{"compound": "ScNi3B2", "space_group": "P6/mmm", "method": "r²SCAN", "remark": "without LO-TO splitting", "highest Γ-point phonon frequency [cm-1]": 619}
{"compound": "Sr2Au3Ag4", "space_group": "Fmmm", "system": "+0.75% uniaxial strain along [001]", "method": "HSE", "volume [Å³ per atom]": 22.3}
{"compound": "ordered AlP0.4As0.2Sb0.4", "space_group": "Cc", "method": "HSE", "volume [Å³ per atom]": 24.1}
{"compound": "TaCrAl6", "space_group": "P4/mmm", "method": "PET-OMat-S (machine-learned potential)", "elastic constant C44 [GPa]": 88.42, "Poisson's ratio from the Hill-averaged bulk and shear moduli": 0.219, "aggregate compressional wave velocity VP [km s⁻¹]": 6.575, "isotropic aggregate VS [km s⁻¹]": 3.945, "Debye temperature from elastic constants [K]": 524.4}
{"compound": "HfS3", "space_group": "P21/m", "system": "+1% uniaxial strain along [010], other dimensions held", "method": "HSE06+D3", "calculated energy band gap [eV]": 1.99, "measured": "unstrained HfS3 (ZrSe3 type, P21/m): optical gap 2.8 eV (optical absorption)"}
{"compound": "strontium zirconate (SrZrO3)", "space_group": "R-3", "method": "r²SCAN", "G_Hill [GPa]": 52.33, "VRH-averaged elastic modulus E [GPa]": 137.8, "elastic constant C11 [GPa]": 237.2, "elastic constant C12 [GPa]": 123.0, "elastic constant C13 [GPa]": 72.41, "measured": "SrZrO3 (perovskite, Pnma): Young's modulus 170 GPa"}
{"compound": "Y2Mn3OsSi4", "space_group": "P-4m2", "method": "GGA-PBEsol", "magnetic moment [Bohr magnetons per atom]": 0.59}
{"compound": "PtGe6S2Se5", "space_group": "C2/m", "method": "GGA-PBEsol", "crystallographic density Dx [g cm⁻³]": 6.253, "average nearest-neighbor distance [Å]": 2.558, "unit-cell parameter a [Å]": 12.96, "unit-cell edge length b [Å]": 3.816, "c-axis length [Å]": 11.87, "conventional unit-cell parameter β [deg]": 99.63}
{"compound": "ordered LuAs0.125P0.375Sb0.5", "space_group": "I4/mmm", "system": "same cell size and shape as Sc8AsP3Sb4", "method": "r2SCAN+SOC", "mean density of states in a window of roughly ±0.4 eV centred on EF [states/eV per atom]": 0.109}
{"compound": "scandium tantalate (ScTaO4)", "space_group": "I41/a", "system": "under an applied pressure of 20 GPa", "method": "r²SCAN", "calculated Eg (direct) [eV]": 4.578}
{"compound": "Mg2HgSe3", "space_group": "C2/m", "method": "PET-MAD-S 1.6 (machine-learned potential)", "G_Hill [GPa]": 27.98, "VRH-averaged elastic modulus E [GPa]": 72.86, "Poisson's ratio from the Hill-averaged bulk and shear moduli": 0.302, "aggregate compressional wave velocity VP [km s⁻¹]": 4.006, "isotropic aggregate VS [km s⁻¹]": 2.133, "Debye temperature from elastic constants [K]": 253.7}
{"compound": "C2N4O4Se3", "space_group": "C2/c", "method": "LDA", "conduction-band effective mass [m_0]": 2.14}
{"compound": "AgCuSnTe3", "space_group": "P21/m", "system": "-1.6% uniaxial strain along [100]", "method": "HSE", "mean density of states in a window of roughly ±0.4 eV centred on EF [states/eV per atom]": 0.356}
{"compound": "copper(II) iodide (CuI2)", "space_group": "C2/m", "method": "LDA", "volume [Å³ per atom]": 28.8}
{"compound": "Sc3CrN", "space_group": "Pm-3m", "method": "HSE", "remark": "not the ground state", "calculated energy band gap [eV]": 0.00}
{"compound": "Cs2NbO3F", "space_group": "I4mm", "method": "r²SCAN", "hole conductivity effective mass (directional harmonic mean) [m_0]": 1.688}
{"compound": "Hf5Ga3", "space_group": "P4/mmm", "method": "GGA-PBEsol", "volume [Å³ per atom]": 18.8, "measured": "Hf5Ga3 (P63/mcm): volume 19.48 Å³/atom (diffraction)"}
{"compound": "C2H6Cl5TaTe", "space_group": "Cmc21", "system": "under an applied pressure of 4 GPa", "method": "HSE06+D3(BJ)", "remark": "doubtful", "conduction-band effective mass [m_0]": 1.75}
{"compound": "AgNiS2", "space_group": "P63/mmc", "method": "r²SCAN", "remark": "doubtful", "mean density of states in a window of roughly ±0.2 eV centred on EF [states/eV per atom]": 0.651}
{"compound": "Cu2Au3Ge", "space_group": "Cmmm", "method": "r²SCAN", "mean density of states in a window of roughly ±0.2 eV centred on EF [states/eV per atom]": 0.274}
{"compound": "kesterite copper zinc germanium sulfide", "system": "ε_[110] = -1%, uniaxial", "method": "r²SCAN", "median of the optical transition energies [eV]": 5.084, "strain-induced change in total energy [meV per atom]": 0.665, "uniaxial stress σ (positive in tension) [GPa]": -1.039}
{"compound": "SnHg4S2Te3", "space_group": "I4mm", "method": "GGA-PBEsol", "mean density of states in a window of roughly ±0.2 eV centred on EF [states/eV per atom]": 0.383}
{"compound": "LaFe2BiO6", "space_group": "R-3", "method": "PET-OMat-S (machine-learned potential)", "remark": "not the ground state", "volume [Å³ per atom]": 15.4}
{"compound": "V3Se4", "space_group": "P-1", "system": "+2.25% uniaxial strain along [100], other dimensions held", "method": "HSE12s", "maximum local spin moment [μ_B]": 2.365}